Computed values

tetragonal Ga4ZnLiCo6 (I4/mmm) / r2SCAN+rVV10 / volume per atom 11.2 Å³ per atom
monoclinic MoV2Te6 (C2/m) / rVV10 / volume per atom 26.2 Å³ per atom
TaNb5W4Mo2 (I4mm) / r2SCAN meta-GGA / volume per atom 16.8 Å³ per atom
tetragonal Au6PdMg (I4/mmm) / DFT (PBEsol) / volume per atom 16.6 Å³ per atom
monoclinic Ga2Co4CaSrB2 (C2) / DFT (PBEsol) / volume per atom 14.6 Å³ per atom
trigonal Ag2CaS2 (P-3m1) / PET-OMat-S (machine-learned potential) / volume per atom 21.0 Å³ per atom
orthorhombic VRbO3 (Pbcm) / r2SCAN meta-GGA / volume per atom 17.2 Å³ per atom [measured: volume = 17.18 Å³/atom (diffraction)]
orthorhombic Cd2Zn2Pt4La3 (Imm2) / DFT (PBEsol) / volume per atom 21.1 Å³ per atom
Ga3Al2B3P8 (P222) / r2SCAN meta-GGA / volume per atom 16.8 Å³ per atom
Hf2NbCN2 (I4mm) / MACE-MPA-0 (machine-learned potential) / volume per atom 11.7 Å³ per atom
In3GaAl4Sb3As5 (Pm) / vdW-DF2 / volume per atom 30.4 Å³ per atom
tetragonal In4Rh (P4/mmm) / PET-MAD-S 1.6 (machine-learned potential) / volume per atom 23.8 Å³ per atom
NaIBr2 (P63/mmc) / r2SCAN meta-GGA / volume per atom 37.2 Å³ per atom
rhombohedral PtFe3 (R-3m) / PET-OMat-S (machine-learned potential) / volume per atom 13.1 Å³ per atom [measured: PtFe3 (Pm-3m): volume = 12.97 Å³/atom (diffraction)]
monoclinic GaCaI3 (C2/m) / PET-OMAD-S (machine-learned potential) / volume per atom 39.1 Å³ per atom
rhombohedral W2Nb2O11 (R-3m) / r2SCAN+D3(BJ) / volume per atom 15.5 Å³ per atom
MgBe3C4N8 (I222) / r2SCAN meta-GGA / volume per atom 10.4 Å³ per atom
rhombohedral Pt3ZnMgSi (R3m) / r2SCAN meta-GGA / volume per atom 15.7 Å³ per atom
cubic Fe4MnGe3 (Im-3m) / rVV10 / volume per atom 11.9 Å³ per atom
FePt4Pd4 (I4/mmm) / EAM (force field) / volume per atom 14.3 Å³ per atom
Cu4TeSeS2 (P1) / DFT (PBEsol) / volume per atom 18.5 Å³ per atom
hexagonal AlGaSc4N2 (P-6m2) / DFT (PBEsol) / volume per atom 15.6 Å³ per atom
orthorhombic ZrO2 (Pbcn) / r2SCAN meta-GGA / volume per atom 12.4 Å³ per atom [measured: ZrO2 (P21/c): volume = 11.88 Å³/atom (diffraction)]
tetragonal MoW3 (I4/mmm) / r2SCAN meta-GGA / volume per atom 15.8 Å³ per atom
monoclinic Sr2KCsSTe2 (Cm) / BEEF-vdW / volume per atom 42.6 Å³ per atom
La2Ta4SiGe3C2 (I4mm) / r2SCAN meta-GGA / volume per atom 18.0 Å³ per atom
tetragonal GaRu3Ti2 (P4/mmm) / PET-OMat-S (machine-learned potential) / volume per atom 14.4 Å³ per atom
O1-NiO2 / r2SCAN+rVV10 / volume per atom 9.6 Å³ per atom
rhombohedral GaHgSbTe (R3m) / DFT (PBEsol) / volume per atom 31.3 Å³ per atom
monoclinic NiRhY3 (P2_1/m) / r2SCAN meta-GGA / volume per atom 23.0 Å³ per atom
tetragonal Zr3MgN4 (I4/mmm) / r2SCAN meta-GGA / volume per atom 11.7 Å³ per atom
Nb2VNi (Ama2) / r2SCAN+rVV10 / volume per atom 14.9 Å³ per atom